DFT results

When Al4Si3GeO14 [R-3m] (on the lattice of Sc4Si3GeO14) is calculated with PBEsol, the optical absorption threshold at 10 per micron is 3.926 eV, the reflectance at 589 nm is 12.31 %, the real refractive index (589 nm) is 2.081, the k at 589 nm is 0.000, the real refractive index (193 nm) is 2.183 and the k at 193 nm is 0.486. We ran HSE06 on PtAuPb₂ [Pmma] and found that its density of states N(E) averaged over approximately E_F ± 0.2 eV is 0.339 states/eV per atom. When HfOI2 [R3m] (at 0.5 GPa) is calculated with HSE06+D3, the calculated E_gap is 1.89 eV. When cesium titanium iodide double perovskite is calculated with N12 (remark: doubtful), the mean electronic dielectric constant ε_∞ is 4.999 and the static refractive index n(0) averaged over directions is 2.236. We ran PBEsol on CdBe₄S₃Te₂ [Imm2] and found that its ΔH_f is -0.62 eV per atom. We ran HSE06 on Sr₂AsBr [R-3m] and found that its ΔH_f is -1.77 eV per atom. When Hg₇In [Fm-3m] is calculated with PET-OMat-S (machine-learned potential), the elastic tensor component C11 is 20.70 GPa, the elastic tensor component C12 is 24.46 GPa and the elastic tensor component C44 is -0.06 GPa. When RbPdF₆ [R-3m] is calculated with PBEsol, the average volume per atom is 16.1 Å³ per atom. When Pt₂AsN₃ [P2₁] is calculated with PET-MAD-S 1.6 (machine-learned potential), the ΔH_f is 0.37 eV per atom. We ran HSEsol+SOC on dibarium trisilicate (Ba₂Si₃O₈) [P2₁] ((001) in-plane biaxial strain of -0.75%) and found that its calculated E_gap is 6.20 eV. We ran HSE06 on ZnTl₃AsSe₄ [P1] (+1% biaxial strain in (001), no Poisson relaxation) and found that its calculated min. direct gap is 0.776 eV, its E(ε) − E(0) is 1.082 meV per atom and its average in-plane stress (tensile positive) is 0.622 GPa. In the lab, ZrRuSi (Fe2P type, P-62m) shows a band gap of 0 eV (a metal, no gap). When ZrRuSi [P4/nmm] is calculated with LDA, the calculated E_gap is 0.00 eV. We ran r2SCAN+rVV10 on C₄₂H₂₄N₁₆Se₂ [P-1] and found that its density of states N(E) averaged over approximately E_F ± 0.4 eV is 0.066 states/eV per atom. We ran v2-sregTM on Cs₂NaMnH₆ [P-3m1] (+3% biaxial strain in (0001), no Poisson relaxation) and found that its total magnetic moment per atom is 0.20 μB per atom. We ran vdW-DF-C09 on Sn₂CuO₃ [P2₁/m] and found that its total magnetic moment per atom is 0.00 μB per atom. We ran HSE06 on Sr₂W₃O₈ [C2/m] (remark: doubtful: a missing or small moment may come from starting with too little spin, or none) and found that its calculated E_gap is 0.00 eV. When TaCo₈ [I4/mmm] (spin-restricted) is calculated with PBEsol, the density of states N(E) averaged over approximately E_F ± 0.4 eV is 1.964 states/eV per atom and the total energy with respect to the ferromagnetically initialised solution is 85.42 meV per Co atom. When V₂TaGe₆ [C222] (lattice fixed to that of Hf₂TaGe₆) is calculated with r2SCAN+SOC, the density of states N(E) averaged over approximately E_F ± 0.2 eV is 0.541 states/eV per atom. When C₁₂H₄Br₄O₂ [P2₁/c] is calculated with HSE06+D3(BJ), the calculated min. direct gap is 1.742 eV. We ran WC on KNi₂S₂ [I4/mmm] (remark: doubtful: it includes the strain energy of another functional's geometry) and found that its ΔH_f is -0.65 eV per atom. Experimentally, C15H10O2 (P-1) has a volume of 9.78 Å³/atom (296 K, diffraction). We ran PET-OMat-S+D3(BJ) (machine-learned potential) on C₁₅H₁₀O₂ [P-1] and found that its average volume per atom is 9.1 Å³ per atom. We ran HSE12 on TaGe2 [Pnma] and found that its density of states N(E) averaged over approximately E_F ± 0.4 eV is 0.325 states/eV per atom. We ran PET-OMat-S (machine-learned potential) on ordered CdSn₀.₅Ge₀.₅As₂ [Ama2] and found that its arithmetic mean of the Voigt and Reuss shear moduli is 18.09 GPa, its polycrystalline Young's modulus (Hill) is 47.92 GPa, its ω_max(Γ) of the simulation cell is 233.2 cm⁻¹, its total-energy difference E − E(ordered I-42m) is 23.72 meV per atom, its isotropic Poisson ratio (VRH) is 0.324 and its polycrystalline longitudinal sound velocity is 3.645 km s⁻¹. When Ta2IrNi8 [C2/m] (-0.75% biaxial strain in the (001) plane) is calculated with r2SCAN+rVV10, the density of states N(E) averaged over approximately E_F ± 0.4 eV is 0.971 states/eV per atom.